{"compound": "La2AgAuIn4", "space_group": "Amm2", "method": "PET-OMat-S (machine-learned potential)", "E_form [eV per atom]": -0.5}
{"compound": "Ni₅Mn₃", "space_group": "#65", "method": "DFT (LDA)", "computed energy band gap [eV]": 0.0}
{"compound": "In5AgCu", "space_group": "I4mm", "method": "DFT-HSE06", "V/N [Å^3/atom]": 22}
{"compound": "HfZrVSe6", "space_group": "R3", "method": "HSE06+D3(BJ)", "maximum local spin moment [μB]": 1.727}
{"compound": "VNi₂AgS₄", "space_group": "#111", "system": "-1% (001) biaxial strain", "method": "MACE-MPA-0 (machine-learned potential)", "V/N [Å^3/atom]": 21}
{"compound": "AlGaIn₂N₄", "space_group": "#44", "system": "+2% (001) biaxial strain", "method": "GLLB-SC", "electron effective mass [m_0]": 0.16}
{"compound": "PbFe₂La", "space_group": "#194", "method": "MACE-MPA-0 (machine-learned potential)", "E_form [eV per atom]": 0.2}
{"compound": "PbCaSrBaSe₄", "space_group": "#2", "system": "P1̄ configuration", "method": "DFT-PBEsol", "remark": "doubtful: it relaxed to a cell whose proportions differ from the given one's by over 8%", "E_form [eV per atom]": -1.7}
{"compound": "RuLaBa₂O₆", "space_group": "#148", "system": "-0.8% [11̄00] uniaxial strain", "method": "DFT-HSE06", "remark": "doubtful: the cells may differ in a second way, such as a distortion that only some of them made, so their differences needn't come from the stated change", "computed energy band gap [eV]": 2.2}
{"compound": "CuFe3Ni3", "space_group": "R3m", "method": "SevenNet-0 (machine-learned potential)", "minimum optical phonon frequency ω_min at the Γ point (imaginary modes negative) [cm⁻¹]": 31.56}
{"compound": "VTaMnGe", "space_group": "F-43m", "system": "on the lattice of VCrMnGe", "method": "SCAN", "remark": "doubtful: the cells may be in different spin or electronic states, so their differences needn't come from the stated change", "magnetic moment per atom [μB/atom]": 0.6}
{"compound": "molybdenum diphosphide", "space_group": "#205", "method": "DFT-r2SCAN", "bulk modulus [GPa]": 120, "observed": "MoP2 (Cmc21): bulk modulus = 238 GPa (equation-of-state fit to compression data)"}